Crystal, Space group, System, Functional, Remark, Result, measured
tetragonal Cu₂MnSnTe₄, I-42m, -, r2SCAN meta-GGA, -, magnetic moment 0.62 μB per atom, -
monoclinic Pd₃Fe, C2/m, -, WC, -, magnetic moment 1.01 μB per atom, "Pd3Fe (Cu3Au type, Pm-3m): saturation moment per atom 1.1 μB (atomically ordered, low temperature)"
trigonal ordered TiS₀.₅Se₁.₅, P3m1, -, PBE+D3(BJ), -, Voigt–Reuss–Hill shear modulus 17.96 GPa; polycrystalline Young's modulus (Hill) 47.58 GPa; elastic tensor component C11 128.1 GPa; elastic tensor component C12 43.26 GPa; elastic tensor component C13 19.53 GPa; elastic tensor component C33 46.33 GPa, -
hexagonal NaZn₂, P6/mmm, pressurized to 4 GPa, DFT (PBEsol), -, average DOS within approximately ±0.2 eV of the Fermi level 0.288 states/eV per atom, -
GeSi4, R3m, +2.25% shear strain between [11-20] and [1-100], DFT (PBEsol), -, E_strained − E_unstrained 2.065 meV atom⁻¹; shearing stress (τ) 1.429 GPa, -
tetragonal Th₃Al₂, P4/mbm, -, PET-MAD-S 1.6 (machine-learned potential), -, mean atomic volume 27.7 Å³/atom, -
trigonal TaW₃Mo₂N₆, P3m1, +1.6% (0001) biaxial strain, r2SCAN meta-GGA, -, (0001) out-of-plane strain -1.056 %, -
orthorhombic Ti₂NbN₃, Immm, -1% (100) biaxial strain, DFT (PBE), doubtful: the cell may not be fully relaxed, avg. NN distance r_NN 2.120 Å; minimum distance from N to its nearest neighbors 2.113 Å; maximum distance from N to its first-shell neighbors 2.197 Å, -
ZrTaGe2, P4/mmm, -, MACE-MPA-0 (machine-learned potential), without LO-TO splitting, maximum zone-center phonon frequency (no LO-TO splitting) 244 1/cm, -
sigma-phase Ta₂Al, -, "ε_[110] = -0.5%, uniaxial", DFT (PBEsol), -, mean atomic volume 16.7 Å³/atom, -
ω-tantalum, -, -, r2SCAN meta-GGA, without LO-TO splitting, maximum zone-center phonon frequency (no LO-TO splitting) 153 1/cm, -
monoclinic WReS₂Se₂, Pm, -, r²SCAN+D3(BJ), -, heat of formation -0.55 eV per atom, -
hexagonal ScTaSe₂Te₂, P-6m2, -, PBE+D3(BJ), -, mean atomic volume 24.8 Å³/atom, -
hexagonal iron selenide (FeSe), P6₃/mmc, pressurized to 3 GPa, PET-OMat-S (machine-learned potential), -, mean atomic volume 14.1 Å³/atom, "FeSe (P4/nmm) at ambient pressure: volume 19.68 Å³/atom (293 K, diffraction)"
NiAs-type chromium monotelluride, -, -1% (0001) biaxial strain, DFT (PBEsol), -, "average DOS within approximately ±0.2 eV of the Fermi level 0.739 states/eV per atom; Fermi-surface average of v_F 3.614 10⁵ m/s; spin polarisation near the Fermi level 38.92 %; highest spin moment of any atom 2.973 Bohr magnetons; E_strained − E_unstrained 1.664 meV atom⁻¹; average in-plane normal stress (+ tensile, − compressive) -1.167 GPa", "unstrained CrTe (NiAs type, P63/mmc): ordered moment 2.45 μB (for Cr)"
ZrPt6Si6, P6/mmm, -, MACE-MPA-0 (machine-learned potential), -, heat of formation -0.43 eV per atom, -